{"compound": "Cr1 Ga1 O6 V2", "space_group": "R3", "method": "r²SCAN+U shifted to the HSE06 gap", "refractive index in the long-wavelength limit": 2.20, "high-frequency dielectric constant": 4.84, "n at 589 nm": 2.30, "long-wavelength birefringence": 0.035, "Δn(589 nm)": 0.048, "photon energy hν at the 1 per micron onset of direct absorption [eV]": 2.66}
{"compound": "Al1 O4 P1", "space_group": "I-4", "method": "r²SCAN shifted to the HSE06 gap", "refractive index in the long-wavelength limit": 1.44, "high-frequency dielectric constant": 2.08, "n at 589 nm": 1.45, "long-wavelength birefringence": 0.005, "Δn(589 nm)": 0.005, "Abbe number": 89, "experimental value": "Al1 O4 P1 (P3221): electronic permittivity = 2.35 (along c, optical value quoted from Weber's handbook); Al1 O4 P1 (berlinite): refractive index = 1.529 (at 589 nm, single tabulated index)"}
{"compound": "UO2(H3PO2)(H2PO2)2", "space_group": "P212121", "method": "r²SCAN shifted to the HSE06 gap", "refractive index in the long-wavelength limit": 1.67, "high-frequency dielectric constant": 2.78, "n at 589 nm": 1.69, "long-wavelength birefringence": 0.060, "Δn(589 nm)": 0.057, "Abbe number": 42}
{"compound": "Hg2Cr2O8·H2O", "space_group": "C2/c", "method": "r²SCAN+rVV10 shifted to the HSE06 gap", "refractive index in the long-wavelength limit": 2.16, "high-frequency dielectric constant": 4.67, "n at 589 nm": 2.26, "long-wavelength birefringence": 0.114, "Δn(589 nm)": 0.122, "Abbe number": 15}
{"compound": "Am1 Ba2 O6 Ti1", "space_group": "Fm-3m", "method": "r²SCAN shifted to the HSE06 gap", "refractive index in the long-wavelength limit": 2.17, "high-frequency dielectric constant": 4.72, "n at 589 nm": 2.25, "Abbe number": 19, "photon energy hν at the 1 per micron onset of direct absorption [eV]": 2.92, "theoretical absorption onset relative to the band gap [eV]": 0.27}
{"compound": "Ag2 P2 S6 Zn1", "space_group": "C2/c", "method": "r²SCAN+rVV10 shifted to the HSE06 gap", "refractive index in the long-wavelength limit": 2.53, "high-frequency dielectric constant": 6.41, "n at 589 nm": 2.67, "long-wavelength birefringence": 0.325, "Δn(589 nm)": 0.385, "Abbe number": 14}
{"compound": "Ac1 S3 Si1", "space_group": "P2_1/c", "method": "r²SCAN+rVV10 shifted to the HSE06 gap", "refractive index in the long-wavelength limit": 2.36, "high-frequency dielectric constant": 5.56, "n at 589 nm": 2.46, "long-wavelength birefringence": 0.036, "Δn(589 nm)": 0.037, "Abbe number": 19}
{"compound": "C16H19NO2", "space_group": "P21", "method": "r²SCAN+rVV10 shifted to the HSE06 gap", "refractive index in the long-wavelength limit": 1.69, "high-frequency dielectric constant": 2.84, "n at 589 nm": 1.71, "long-wavelength birefringence": 0.141, "Δn(589 nm)": 0.156, "Abbe number": 36}